DFT results

| compound | space group | case | method | remark | result | experiment |
|---|---|---|---|---|---|---|
| Zn2In3AlO8 | R-3m, #166 | cadmium dopant on an indium site, 1-in-6 replacement | DD-r²SCANH | - | computed largest Eg near the Fermi energy 2.513 eV; computed E_LUMO − E_HOMO 0.000 eV; net spin magnetization integrated over the cell 1 μ_B; largest single-site spin moment (m_max) 0.192 μ_B | - |
| Rb2ZrBr6 | I4/m, #87 | cesium dopant on a rubidium site, 1-in-8 replacement | HSE06 hybrid DFT | - | computed largest Eg near the Fermi energy 3.913 eV; computed E_LUMO − E_HOMO 3.913 eV | - |
| Zn2PN3 | Cm | Ge substituting for Zn, 1 in 12 | DFT (PBEsol) | doubtful: it relaxed to a cell whose proportions differ from the given one's by over 8% | computed largest Eg near the Fermi energy 1.440 eV; computed E_LUMO − E_HOMO 1.440 eV | undoped Zn2PN3 (Cmc21): band gap = 3.8 eV (powder, 295 K, diffuse reflectance) |
| YWN3 | Pm, #6 | sulfur dopant on a nitrogen site (site 2 of 3), 1-in-21 replacement | optB88-vdW | - | computed largest Eg near the Fermi energy 0.612 eV; computed E_LUMO − E_HOMO 0.000 eV | - |